First-principles data

We ran vdW-DF3-opt2 on CsTmZnTe3 (#63) (remark: 4f levels left out) and found that its calculated minimum direct band gap is 1.27 eV.
When cerussite (PbCO3) (#62) is calculated with optB86b-vdW, the calculated minimum direct band gap is 3.36 eV. As measured, it has a band gap of 4.4 eV.
We ran PBE0 on Cs5P5Se12 (#81) and found that its calculated minimum direct band gap is 3.24 eV. When it is measured, the optical gap is 2.17 eV (approximate, absorption edge).
We ran HSE06+D3 on RbBO2 (#167) and found that its calculated minimum direct band gap is 5.85 eV.
We ran DFT-HSE06 on defect chalcopyrite ZnGa2Se4 and found that its calculated minimum direct band gap is 2.49 eV. In the lab, it shows a band gap of 2.2 eV (defect chalcopyrite, 298 K, approximate).
We ran rev-vdW-DF2 on K2AgIn3Se6 (C2/c) and found that its calculated minimum direct band gap is 1.00 eV.
We ran B3LYP on hexagonal LaBr3 and found that its calculated minimum direct band gap is 4.96 eV. Measurements on LaBr3 (P63/m) find a band gap of 5.9 eV.
We ran r2SCAN+D4 on rhombohedral S and found that its calculated minimum direct band gap is 2.27 eV.
We ran DD-r2SCANH with spin-orbit coupling on Na2Ga2GeS6 (#43) (on the r2SCAN structure) and found that its calculated minimum direct band gap is 4.75 eV. In the lab, it shows a band gap of 3.1 eV.
When La10OSe14 (#142) is calculated with rVV10, the calculated minimum direct band gap is 1.54 eV.
When defect chalcopyrite ZnGa2S4 (#82) (on the r2SCAN structure) is calculated with DFT-HSE06, the calculated minimum direct band gap is 3.55 eV.
We ran G₀W₀@r2SCAN on alpha-Cs3Sb2Cl9 (#150) (on the r2SCAN+rVV10 structure) and found that its calculated minimum direct band gap is 4.00 eV. Experimentally, Cs3Sb2Cl9 (orthorhombic beta phase, Pnma) has an optical gap of 2.98 eV (UV-vis diffuse reflectance).
We ran revTPSS on wolframite-type MgWO4 (P2/c) and found that its calculated minimum direct band gap is 3.51 eV. When it is measured, the band gap is 4.06 eV (wolframite, monoclinic).
When Tl4PbTe3 (#140) is calculated with HSEsol, the calculated minimum direct band gap is 0.19 eV. In the lab, it shows a band gap of 0.19 eV (tetragonal, single crystal, ellipsometry / UV-vis diffuse reflectance).
We ran G₀W₀@r2SCAN+U on orthorhombic YFeO3 (on the r2SCAN+U structure) and found that its calculated minimum direct band gap is 3.88 eV. In the lab, YFeO3 (Pnma) shows a band gap of 2.6 eV.
When wurtzite InN (#186) is calculated with r2SCANh, the calculated minimum direct band gap is 0.62 eV. When InN (P63mc) is measured, the band gap is 0.7 eV (approximate).